Calculated properties

With r2SCAN+rVV10, we obtain for BiBr6GaNa2 (space group R3, #146) an atomic volume of 32 Å³/atom.

With r2SCAN+rVV10, we obtain for C10H6CrO5 (space group P-1) an atomic volume of 11 Å³/atom. Measurements on it find a volume of 11.36 Å³/atom (208 K, diffraction).

Calculations on Ce2FeIr3Si4 (space group P-4m2) with DFT (r2SCAN) yield an atomic volume of 17 Å³/atom.

With r2SCAN+rVV10, we obtain for C14H8F12FeP2 (space group C2/c, #15) an atomic volume of 11 Å³/atom.

Calculations on MoCrFe (space group R-3m) with DFT (r2SCAN) yield an atomic volume of 13 Å³/atom.

With r2SCAN+rVV10, we obtain for Rb5AgBi2 (space group R-3m) an atomic volume of 42 Å³/atom.

Calculations on CaSr2 (space group I4/mmm, #139) with DFT (r2SCAN) yield an atomic volume of 52 Å³/atom.

With r2SCAN+rVV10, we obtain for BrCl3Cu (space group P-1, #2) an atomic volume of 24 Å³/atom.

With r2SCAN+rVV10, we obtain for IS2SbSr (space group P21/m, #11) an atomic volume of 33 Å³/atom.

Calculations on C13H13ClCuN2O2 (space group P-1, #2) with r2SCAN+rVV10 yield an atomic volume of 9 Å³/atom.

With DFT (r2SCAN), we obtain for Mg2Ni2Ga (space group C2/c) an atomic volume of 15 Å³/atom.

Calculations on NpPb2Rb3Se6 (space group C2/m, #12) with r2SCAN+rVV10 yield an atomic volume of 32 Å³/atom.